Computed values

| crystal | symmetry | case | lab value | theory | calculated energy band gap [eV] |
|---|---|---|---|---|---|
| Sc2In3GaN6 | Cm, no. 8 | +2.4% biaxial strain in the (001) plane | - | PBEsol | 0.9 |
| rhombohedral GeSe | - | - | GeSe (Pnma): band gap 1.2 eV (optical) | HSE06+SOC | 0.7 |